Simulation summary

Crystal & Space group & Case & Functional & Remark & Formation enthalpy [eV atom⁻¹] & observed \\
\hline
gold copper phosphide (AuCuP) & P4/nmm & - & PBE & doubtful: it includes the strain energy of another functional's geometry & 0.26 & - \\
lead iron tantalate & P4/mmm & - & PBE & - & -1.85 & - \\
La2ZnSnO6 & P4/mmm & - & MACE-MPA-0 (machine-learned potential) & - & -2.50 & - \\
beta′-AgZn & - & - & PET-OMat-S (machine-learned potential) & - & -0.05 & formation enthalpy = -6.27 kJ/mol (β-brass (B2), 298 K) \\
calcium mercury oxide (Ca$_{3}$HgO$_{4}$) & P4/mmm & - & PBEsol & - & -2.36 & - \\
Ba2ZrTiO6 & Fm-3m & - & PBEsol & - & -3.34 & - \\
Hf-Ni-Sn compound Hf$_{2}$Ni$_{2}$Sn & P4$_{2}$/mnm & - & PBE & - & -0.58 & - \\
cupric sulfide & Fm$\bar{3}$m & - & PET-OMat-S (machine-learned potential) & - & -0.08 & CuS (hexagonal, P63/mmc): formation enthalpy = -53 kJ/mol \\
Th-Co compound ThCo$_{2}$ & P6/mmm & - & PET-OMat-S (machine-learned potential) & - & -0.23 & - \\
KAsCO & R3m & - & PBEsol & - & -0.45 & - \\
samarium manganese aluminum arsenide (SmMn$_{2}$AlAs) & I4mm & - & SevenNet-0 (machine-learned potential) & - & -0.48 & - \\
scandium aluminum phosphide (Sc$_{5}$Al$_{2}$P$_{7}$) & C2/m & - & PBE & - & -1.15 & - \\
Cs$_{2}$Pb$_{2}$BrCl$_{5}$ & I4/mmm & - & r²SCAN & - & -1.73 & - \\
lead ruthenium manganese oxide (Pb$_{2}$RuMnO$_{6}$) & I4/m & - & PBE+U & - & -1.57 & - \\
Ti$_{2}$STe$_{3}$ & P3m1 & - & optB88-vdW & - & -0.80 & - \\
zinc tungsten oxide (Zn$_{4}$WO$_{7}$) & F$\bar{4}$3m & - & PBEsol & doubtful: it includes the strain energy of another functional's geometry & -1.62 & - \\
ZrSi$_{2}$C$_{3}$ & P6$_{3}$mc & - & PBE & - & -0.06 & - \\
zirconium niobium nitride (ZrNb$_{2}$N$_{3}$) & Immm & - & WC & doubtful: it includes the strain energy of another functional's geometry & -1.64 & - \\
potassium niobium oxide & Amm2 & - & LDA & doubtful: it includes the strain energy of another functional's geometry & -2.89 & formation enthalpy = -1336 kJ/mol (orthorhombic perovskite, powder, 298 K, oxide melt solution calorimetry with thermochemical cycle) \\
Sc2FeSe4 & Fd-3m & - & LDA & doubtful: it includes the strain energy of another functional's geometry & -1.19 & - \\
BAl$_{5}$N$_{6}$ & R32 & - & PBE & - & -1.14 & - \\
copper barium hydride (CuBaH$_{3}$) & Pm$\bar{3}$m & - & PBEsol & - & -0.35 & - \\
CdSnGe$_{2}$O$_{7}$ & C2 & - & LDA & doubtful: it includes the strain energy of another functional's geometry & -1.83 & - \\
Mn-Fe-Co-In compound MnFeCoIn & F$\bar{4}$3m & - & r²SCAN & doubtful: it includes the strain energy of another functional's geometry & 0.18 & - \\
NiCu2Ag & P4/mmm & - & r²SCAN & - & 0.16 & - \\
Fe4PbSi3 & R3 & - & LDA & - & -0.18 & - \\
SnGe4Si & P3m1 & - & AM05 & doubtful: it includes the strain energy of another functional's geometry & 0.06 & - \\
MgZn4O5 & R-3m & - & MACE-MPA-0 (machine-learned potential) & - & -1.71 & - \\
hafnium vanadium nitride (HfV$_{3}$N$_{4}$) & Cmmm & - & vdW-DF-C09 & - & -1.62 & - \\
Fe$_{2}$SeTe & P$\bar{3}$m1 & - & PW91 & - & 0.09 & - \\
SnSSe & - & 2D slab & WC & doubtful: it includes the strain energy of another functional's geometry & -0.40 & - \\
Pb2SbTaO6 & Amm2 & - & LDA & doubtful: it includes the strain energy of another functional's geometry & -1.92 & - \\